First-principles data

Crystal & Space group & experiment & Functional & Result \\
\hline
tetragonal AlNaSiTe$_{4}$ & I$\bar{4}$ & - & hybrid DFT (HSE06) & calculated least direct gap 2.26 eV; calculated band gap with spin-orbit coupling 1.97 eV \\
InTe & P63/mmc & InTe (P63/mmc): band gap 2.1 eV (film, 1 layer, scanning tunnelling spectroscopy) & hybrid DFT (HSE06) & calculated least direct gap 0.92 eV \\
triclinic VZn$_{2}$BiO$_{6}$ & P$\bar{1}$ & band gap 2.4 eV (powder, diffuse reflectance) & hybrid DFT (HSE06) & calculated least direct gap 4.08 eV \\
orthorhombic Mg$_{2}$AsN$_{3}$ & Cmc2$_{1}$ & - & hybrid DFT (HSE06) & calculated least direct gap 4.29 eV; density 3.85 g/cm³; energy above competing phases -87 meV/atom \\
trigonal Si$_{3}$As$_{2}$PCl$_{3}$ & P31m & - & hybrid DFT (HSE06) & calculated least direct gap 3.57 eV \\
hexagonal Sc$_{2}$O$_{2}$S & P6$_{3}$/mmc & - & hybrid DFT (HSE06) & calculated least direct gap 3.79 eV \\
LiMnN & P4/nmm & - & hybrid DFT (HSE06) & calculated least direct gap 1.95 eV \\
orthorhombic Th$_{2}$SrBaO$_{6}$ & Pmc2$_{1}$ & - & hybrid DFT (HSE06) & calculated least direct gap 5.54 eV \\